Po in Pm-3m by DFT (r2SCAN) -> bulk modulus 49 GPa
CsIn3 in F222, neutral In vacancy (6-fold site), 24-atom cell by DFT (PBEsol) (remark: doubtful: a label or description may not fit the structure that was computed) -> electronic density of states near the Fermi level (within about 0.4 eV) 0.377 states/eV per atom
Y3Ni2CuAl3 in P-62m by hybrid DFT (HSE06) -> calculated band gap Eg 0.00 eV
CuNi₆Ge in P-6m2, Pt_Ni (site 1 of 2), 1 in 18 by DFT (PBEsol) -> substitution energy E_sub -0.05 eV
MoNb₅C₆ in P-62m by DFT (PBEsol) -> V/N 11.1 Å³/atom
LaPdGa in P-6m2, neutral Pd interstitial, 36-atom cell by hybrid DFT (HSE06) -> electronic density of states near the Fermi level (within about 0.4 eV) 0.603 states/eV per atom
CeBaN₂ (11-20) in P6₃/mmc, 7.3 Å film by MACE-MPA-0 (machine-learned potential) -> surface energy 0.49 J/m^2
Sc2Pt9Ni in P4/mmm, Au substituting for Pt (site 1 of 4), 1 in 18 by HLE17 -> electronic density of states near the Fermi level (within about 0.4 eV) 0.800 states/eV per atom, degree of spin polarisation around EF -16.46 %
Cd₂RbCsSbAs in Imm2 by mBEEF -> V/N 34.2 Å³/atom
Ag₂BaGeS₄ in I222, neutral Ag_Ba, 32-atom cell by vdW-DF-cx -> calculated largest Eg near the Fermi energy 0.684 eV, calculated HOMO-LUMO gap 0.000 eV [observed: undoped Ag2BaGeS4 (I-42m): band gap = 2.02 eV (powder, UV-Vis-NIR diffuse reflectance)]
MnPt2Se6 in C2/m by r2SCAN+rVV10 -> maximum local spin moment 3.362 Bohr magnetons
LiH₂N, 2D form by hybrid DFT (HSE06) -> CBM depth below vacuum 1.12 eV
SnSc₆MgN₈ in P-42m, neutral V_N (next to 1 Mg and 3 Sc), 32-atom cell by r2SCAN+rVV10 -> total magnetic moment per cell 1 Bohr magnetons, maximum local spin moment 0.062 Bohr magnetons
GaSBr in Pmn2₁, 2D form, 1 layer by rVV10 -> cleavage energy Ecl 0.30 J/m^2
HgZn2SSe2 in P3m1, Ga substituting for Hg, 1 in 4 by TPSS (remark: doubtful: it includes the strain energy of another functional's geometry) -> substitution energy E_sub -0.42 eV
rutile PbO₂, Fe_Pb, 1 in 8 by DFT (r2SCAN) (remark: doubtful: the moment doesn't fit the electron count, so bands are partly filled on this k-mesh) -> total magnetic moment per cell 2.741 Bohr magnetons, maximum local spin moment 2.569 Bohr magnetons